Computed values

r²SCAN+rVV10 predicts that the Cu₃LaSe₃(010) surface (space group Pnma, no. 62) has a surface energy per unit area of 0.63 J/m².
G0W0 with spin-orbit coupling predicts that m-zirconium dioxide has a theoretical band gap E_g of 5.57 eV. Measurements on it find a band gap of 5.5 eV.